AuAgCa2O4 in C2/m, No. 12 | HSE06 hybrid DFT | bulk modulus: 101 GPa
ordered Cd0.25Zn0.75Se in R3m, No. 160, ε_biax = +2.4% in the (11-20) plane, all other strains zero | HSE06 hybrid DFT | theoretical smallest direct gap: 1.621 eV | energy relative to the unstrained cell: 11.56 meV/atom | mean in-plane stress, positive in tension: 2.984 GPa [measured: Cd0.25Zn0.75Se (alloy, F-43m): band gap = 2.46 eV (film, 15 K, photoluminescence)]
Y6Zn2AlIn3 in I4mm | DFT-LDA (remark: doubtful: it includes the strain energy of another functional's geometry) | energy of formation: -0.5 eV per atom
MgTlO6I in P312, at 4 GPa | HSE06 hybrid DFT | lattice constant a: 5.129 Å | lattice constant c: 4.622 Å | density: 7.122 g/cm³ | mean distance to the nearest neighbour: 1.925 Å | shortest distance from O to its first shell of neighbours: 1.864 Å | longest distance from O to its first shell of neighbours: 2.025 Å
K2LiF3 in C2/c | PET-MAD-S 1.6 (machine-learned potential) | volume: 16 Å³ per atom
CdNa2SbH in P4/mmm, No. 123 | DFT-LDA | energy of formation: -0.3 eV per atom
CaS3 in Aea2, No. 41, -1.5% equibiaxial strain in (001) | GAM | volume: 23 Å³ per atom
W2CrCN2 in C2, No. 5, pressurized to 5 GPa | GGA-PBEsol | net moment: 0.1 μB per atom
ordered InP0.25As0.25Sb0.5 in Pmm2, No. 25, pressurized to 3 GPa | GGA-PBEsol | volume: 29 Å³ per atom
Pt2PdZrSc2 in C2/c, No. 15, +1% equibiaxial strain in (001) | MS-PBEl | density of states within about 0.4 eV of the Fermi level: 0.493 states/eV per atom
CuNiRhHf in Pmmm, No. 47, -0.8% equibiaxial strain in (001) | GGA-PBEsol | volume: 14 Å³ per atom
Ti3GeTe8 in P2, No. 3 | HSE06 hybrid DFT | volume: 28 Å³ per atom
ScBi3Se6 in R3m | rVV10 | theoretical smallest direct gap: 0.511 eV
HgCd5Se6 in P3m1, No. 156 | GGA-PBEsol | energy of formation: -0.5 eV per atom
SnCdAsSb in I2_12_12_1, No. 24 | DFT-LDA | volume: 30 Å³ per atom
ordered SnS0.2Se0.6Te0.2 in R3m, No. 160, +1.5% [0001] uniaxial strain | GGA-PBEsol | lowest optical phonon at the zone centre (negative if imaginary): 24.86 cm⁻¹
Ca4N2HI in R-3m, No. 166 | r2SCAN+SOC | volume: 19 Å³ per atom
Ca3BSbO3 in P6_3/mmc, No. 194 | GGA-PBEsol | lowest optical phonon at the zone centre (negative if imaginary): 61.02 cm⁻¹ | mean electronic relative permittivity: 5.579 | mean lattice thermal conductivity at 300 K: 2.287 W/(m K) | lattice thermal conductivity across the c axis at 300 K: 2.010 W/(m K) | mean lattice thermal conductivity at 300 K with a single isotope of each element: 2.320 W/(m K) | long-wavelength refractive index (mean over directions): 2.362
ordered CaI0.5Cl1.5 in Cm, No. 8 | r2SCAN+rVV10 (remark: without LO-TO splitting) | top optical phonon: 278 cm⁻¹
ordered Ba0.5Sr0.5O2 in Cmmm, No. 65, -0.5% equibiaxial strain in (100) | DFT-LDA (remark: without LO-TO splitting) | top optical phonon: 961 cm⁻¹
AuLaS2 in P2_1/m, No. 11, +3.6% [100] uniaxial strain | GGA-PBEsol (remark: without LO-TO splitting) | top optical phonon: 384 cm⁻¹
NaLiGeF6 in P312 | r2SCAN meta-GGA | volume: 12 Å³ per atom
brookite TiO2, +4.5% shear, axes [100] and [001] | DFT-LDA | theoretical band gap: 2.3 eV [measured: unstrained TiO2 (brookite, Pbca): band gap = 3.0 eV]
Zn3Cd3S2Te4 in P3m1, No. 156 | GGA-PBEsol | lowest optical phonon at the zone centre (negative if imaginary): 20.13 cm⁻¹
ZrRb2Cl2I4 in C2/m, No. 12 | HSE06 hybrid DFT | energy of formation: -1.7 eV per atom
Ni4Sn5Ge3 in P-43m, +2.4% uniaxial strain along [001] | GGA-PBEsol | lowest optical phonon at the zone centre (negative if imaginary): 54.96 cm⁻¹
Co3Ge in I4/mmm, No. 139 | GGA-PBEsol | net moment: 0.7 μB per atom
ZnCa3 in Pm-3m, No. 221, constrained to the Ca3Mg lattice | PET-OMat-S (machine-learned potential) | lowest optical phonon at the zone centre (negative if imaginary): 34.45 cm⁻¹
TiCr2SiC4 in P3m1 | TPSS (remark: doubtful: the average over energy may be far from the value at the Fermi level itself, and can even change the other way) | density of states within about 0.2 eV of the Fermi level: 0.394 states/eV per atom
PtCoSi2 in Pmn2_1, No. 31 | GGA-PBEsol | elastic Debye temperature: 449.6 K
Al3Nb in P4/mmm, No. 123 | OFR2 | density of states within about 0.2 eV of the Fermi level: 0.438 states/eV per atom | mean Fermi velocity: 5.751 10⁵ m/s
alpha-AuO2F6, pressurized to 4 GPa | HSE06+D3(BJ) | largest spin moment on one atom: 0.313 μB